* NaMoO3 [R-3c]: DFT-PBEsol volume 11.4 Å³ per atom
* ordered Cd<sub>0.625</sub>Hg<sub>0.375</sub>Te [#6], Pm order with 54% unlike pairs: PET-OMat-S (machine-learned potential) energy relative to the Pm order with 33% unlike pairs 1.202 meV/atom
* fcc Cu, +1% uniaxial strain along [111]: PET-OMat-S (machine-learned potential) volume 11.8 Å³ per atom [observed: unstrained Cu (Fm-3m): volume = 11.81 Å³/atom (diffraction)]
* BN, sheet: DFT (LDA) lattice constant a 2.491 Å, mean distance to the nearest neighbour 1.438 Å, height between the outermost atoms 0.000 Å
* WSTe [R3m], at 2 GPa: HSE06@PBE computed band gap 0.82 eV
* Sc2GaAl [Cmmm], on the lattice of Ti2GaAl: DFT (LDA) density of states within about 0.2 eV of the Fermi level 0.762 states/eV per atom, mean Fermi velocity 3.282 10⁵ m/s
* ordered Sn<sub>0.25</sub>Ge<sub>0.25</sub>Si<sub>0.5</sub>O<sub>2</sub> [#35], -1% biaxial strain in the (001) plane: DFT-r2SCAN computed band gap 3.41 eV
* ordered Sc<sub>0.25</sub>Ga<sub>0.75</sub>N [#187], at 6 GPa: DFT (LDA) volume 11.0 Å³ per atom
* ScAlN2 [C2/m], +1.6% biaxial strain in the (010) plane: MACE-MPA-0+D3(BJ) (machine-learned potential) energy relative to the unstrained cell 7.802 meV/atom, mean in-plane stress, positive in tension 7.762 GPa
* NaLiTaNbO6 [C2], +2% biaxial strain in the (100) plane: DFT-PBE volume 13.8 Å³ per atom
* 4H-SnS2 [P63mc]: PBE+D3(BJ) (remark: without LO-TO splitting) top optical phonon 347 cm⁻¹ [observed: SnS2 (P-3m1): highest zone-centre phonon = 339 cm⁻¹ (single crystal, room-temperature far-infrared reflectivity)]
* WMoSi4 [Cmmm]: LAK (remark: doubtful: it includes the strain energy of another functional's geometry) energy of formation -0.30 eV per atom